## NbNi2Al (P4/mmm)
SevenNet-0 (machine-learned potential) results
single-crystal elastic constant C44: 77.09 GPa
Poisson's ratio (Hill): 0.380
longitudinal wave speed cL in a polycrystal: 5.826 km/s
polycrystalline transverse sound velocity: 2.562 km/s
Debye temperature from elastic constants: 365.4 K
observed: NbNi2Al (Fm-3m): Debye temperature = 280 K (calorimetric, low-temperature specific heat)

## chalcopyrite copper indium telluride
LDA results
remark: doubtful: the gap is so narrow that the bands may be crossed or inverted
computed Eg: 0.04 eV
observed: band gap = 0.98 eV (chalcopyrite)

## OsRb₂O₂F₄ (C2/m)
HISS results
computed direct band gap: 4.197 eV

## ordered In₁.₅Al₀.₅AsBi (P3m1)
PET-OMat-S (machine-learned potential) results
formation energy per atom: -0.06 eV per atom

## AlB₂P₂Sb (P3m1)
vdW-DF-cx results
computed Eg: 0.35 eV

## TiWSi₃C₅ (P3m1)
LAK results
mean atomic volume: 11.6 Å^3/atom

## Al₃AuY₃Si₂ (P6̄2m)
r²SCAN results
resistivity ρ at 300 K: 83.2 uOhm cm

## ordered NaTaSe₀.₅S₁.₅ (P3m1)
HSE results
computed direct band gap: 1.611 eV

## Sn₂AlPtBa (Imm2)
optB88-vdW results
density of states within about 0.2 eV of the Fermi energy: 0.363 states/eV per atom

## ScYO3 (R-3)
evGW0@PBEsol results
computed direct band gap: 6.722 eV

## Nb₃Ta₄ (P6/mmm), under biaxial strain of -3.6% in the (0001) plane
PBEsol+DMFT results
maximum dynamically screened moment of a d shell in the paramagnetic state: 0.055 μ_B
maximum equal-time d-shell moment: 1.710 μ_B
quasiparticle mass renormalisation: 1.028

## IrSr₂H₅ (I4mm), uniaxial [001] strain of +3.6%, laterally clamped
GGA-PBEsol results
computed direct band gap: 0.654 eV

## ZnNbHf₂ (P4/mmm)
LDA results
mean atomic volume: 17.8 Å^3/atom

## ordered Mg₀.₇₅Cd₀.₂₅S (R3̄m), keeping the Mg₃ZnS₄ lattice
HSE results
computed Eg: 2.97 eV

## SnPb₂MgS₄ (P2/m)
ωB97X results
mean atomic volume: 24.7 Å^3/atom

## ordered In₀.₈Ga₀.₂P₀.₆As₀.₄ (R3m)
r²SCAN results
unit-cell parameter a: 4.170 Å
unit cell dimension c: 51.25 Å
ρ: 4.982 g cm⁻³
⟨dNN⟩: 2.531 Å